formula, symmetry, method, remark, incompressibility [GPa], experimental value
zinc-blende AlP, -, RPBE, -, 79, bulk modulus = 95 GPa
In2AlAs2Sb, "I-4m2, tetragonal", PW91, -, 49, -
B2 MgAg, -, PET-OMAD-S (machine-learned potential), -, 67, "bulk modulus = 66.2 GPa (single crystal, 250 K, adiabatic)"
tiemannite (HgSe), -, PET-MAD-S 1.6+D3(BJ) (machine-learned potential), -, 48, "bulk modulus = 51.6 GPa (zinc blende, high-pressure elastic constant measurement)"
BaSrMg4Sb4, P-3m1, PET-MAD-S 1.6 (machine-learned potential), -, 37, -
MgZnGe2O6, "Pmc2_1, orthorhombic", SevenNet-l3i5+D3(BJ) (machine-learned potential), -, 203, -
WMoGe2Si2, "Cm, monoclinic", PET-OMAD-S (machine-learned potential), -, 193, -
SnSrTi2O6, "Amm2, orthorhombic", MACE-MPA-0 (machine-learned potential), -, 70, -
AgAl5Se8, "F-43m, cubic", MACE-MPA-0+D3(BJ) (machine-learned potential), -, 77, -
WMoN2, "P-3m1, trigonal", PBEsol, -, 397, -
Ga3AlP2Sb2, "Amm2, orthorhombic", PBE, -, 59, -
rutile TiO2, P42/mnm, PBEsol, -, 227, bulk modulus = 215 GPa (rutile)
PbGa5P4, "R3m, rhombohedral", SevenNet-0 (machine-learned potential), -, 54, -
Fe5Pt2Ni3, "P2/m, monoclinic", PET-OMat-S (machine-learned potential), -, 173, -
Ti7NbN8, "C2/m, monoclinic", PBEsol, -, 304, -
Hf3MoSi4, "Pm, monoclinic", PET-OMat-S (machine-learned potential), -, 160, -
L12 AuAg3, "Pm-3m, cubic", revPBE, -, 104, -
Au2CuSn3, C2/m, PET-MAD-S 1.6 (machine-learned potential), -, 81, -
Sc4InN5, "Immm, orthorhombic", PET-OMat-S (machine-learned potential), -, 187, -
Ta2NbCN2, P3m1, SevenNet-l3i5 (machine-learned potential), -, 326, -
alpha-MnS, "Fm-3m, cubic", PET-OMat-S (machine-learned potential), not the ground state, 62, "bulk modulus = 72 GPa (alabandite, powder, isothermal, static compression)"
ThNi2H2, "P6/mmm, hexagonal", SevenNet-0 (machine-learned potential), -, 141, -
CSi7, P-4m2, GFN1-xTB (tight binding), -, 107, -
Cd3GaN, "Pm-3m, cubic", PBE, -, 61, -